DFT results

Crystal & Symmetry & Case & Theory & Result & lab value \\
\hline
palladium silicide & No. 157 & lithium-on-palladium substitution (LiPd) (4-fold site), 1 in 18 & HSEsol & density of states within about 0.4 eV of the Fermi energy 0.143 states/eV per atom & - \\
ST12 silicon & - & - & MACE-MPA-0 (machine-learned potential) & mean atomic volume 18.0 Å^3/atom & Si (Fd-3m): volume = 20.02 Å³/atom (diffraction) \\